DFT results

* TiAl2 (P-3m1): DFT (PBEsol) volume per atom 16.3 Å^3/atom; vs experiment: TiAl2 (Cmmm): volume 16.09 Å³/atom (diffraction)
* Zn4SO3 (P-43m): DFT (PBEsol) transverse acoustic velocity v_T in polycrystalline form 2.672 km/s, θ_D from elastic constants 376.8 K
* TiTaW2 (P4mm): DFT (PBEsol) (ρλ)_avg over directions 5.683 10⁻¹⁶ Ω m², in-plane ρλ product 5.159 10⁻¹⁶ Ω m², ρ_0λ along c 7.132 10⁻¹⁶ Ω m², Poisson's ratio (Voigt–Reuss–Hill average) 0.346, isotropic aggregate V_P 4.574 km/s, transverse acoustic velocity v_T in polycrystalline form 2.217 km/s
* B3N2As (I-4m2): PET-MAD-S 1.6 (machine-learned potential) ΔH_f -0.31 eV per atom